Simulation summary

rock-salt CTi | OFR2 | elastic constant C33: 536 GPa | elastic constant C44: 179 GPa | elastic constant C66: 179 GPa [experiment: C44 175 GPa (NaCl structure)]
Er (space group P63/mmc) | optB86b-vdW | elastic constant C33: 95.0 GPa | elastic constant C44: 29.5 GPa | elastic constant C66: 29.9 GPa [experiment: C33 85.54 GPa (hexagonal, single crystal, 298 K), C44 28.1 GPa (hcp, single crystal, 298 K)]
Be (space group #194) | OFR2 | elastic constant C33: 385 GPa | elastic constant C44: 167 GPa | elastic constant C66: 144 GPa [experiment: C33 336.4 GPa (hcp, single crystal), C44 162.5 GPa (hcp, single crystal), C66 132.8 GPa (hcp, 300 K)]
NaCl-type PYb | AM05 | elastic constant C33: 189 GPa | elastic constant C44: 25.8 GPa | elastic constant C66: 25.8 GPa [experiment: C44 62 GPa (NaCl structure, single crystal, Brillouin scattering)]
B4Mn (space group #14) | LAK | elastic constant C33: 535 GPa | elastic constant C44: 257 GPa | elastic constant C66: 244 GPa
B1 FLi | DFT (PBEsol) | elastic constant C33: 126 GPa | elastic constant C44: 61.9 GPa | elastic constant C66: 61.9 GPa [experiment: C44 62.8 GPa (single crystal, 300 K)]
brownmillerite Ca2Fe2O5 | BEEF-vdW | elastic constant C33: 187 GPa | elastic constant C44: 59.2 GPa | elastic constant C66: 56.6 GPa
tongbaite (C2Cr3) | rev-vdW-DF2 | elastic constant C33: 512 GPa | elastic constant C44: 236 GPa | elastic constant C66: 248 GPa
CaPtO3 (space group Cmcm) | RPBE | elastic constant C33: 272 GPa | elastic constant C44: 52.6 GPa | elastic constant C66: 58.4 GPa
CHf2Sn MAX phase | r2SCAN+rVV10 | elastic constant C33: 270 GPa | elastic constant C44: 108 GPa | elastic constant C66: 98.9 GPa
Cr2O3 (space group R-3c) | B3LYP | elastic constant C33: 356 GPa | elastic constant C44: 154 GPa | elastic constant C66: 114 GPa [experiment: C33 362 GPa (single crystal), C44 159 GPa (eskolaite, 298 K)]
L12 AlNi3 | r2SCAN+D4 | elastic constant C33: 283 GPa | elastic constant C44: 159 GPa | elastic constant C66: 159 GPa [experiment: C44 120 GPa (γ')]